DFT results

Q: What does DFT-r2SCAN give for Cr3CP (Cmcm, orthorhombic)?
A: The volume is 11 Å³/atom.

Task: estimate the r2SCANh result for vanadium oxyphosphate (VO(PO4)) (Cmcm, orthorhombic).
Answer: volume 13 Å³/atom
Experiment gives VO(PO4) (Pnma) a volume of 11.87 Å³/atom (diffraction).